Al3GaB2As6 in P1, #1
functional: HSE06@PBE
theoretical Eg: 1.37 eV

fluorite SrF2 in Fm-3m
functional: GGA-PBE
average volume per atom: 16.8 Å3/atom
expt.: volume = 16.26 Å³/atom (diffraction)

orthorhombic PtSi in Pnma, #62, neutral silicon on the platinum site (Si_Pt), 32-atom host supercell
functional: GGA-PBEsol
mean radial shift ⟨Δr⟩ of the defect's first neighbours (negative if inward): 0.015 Å
largest displacement of a host atom: 0.210 Å

LiSi2N3(110) slab in Cmc2_1, #36, 13.8 Å thick film
functional: WC
ionization potential (IP): 5.47 eV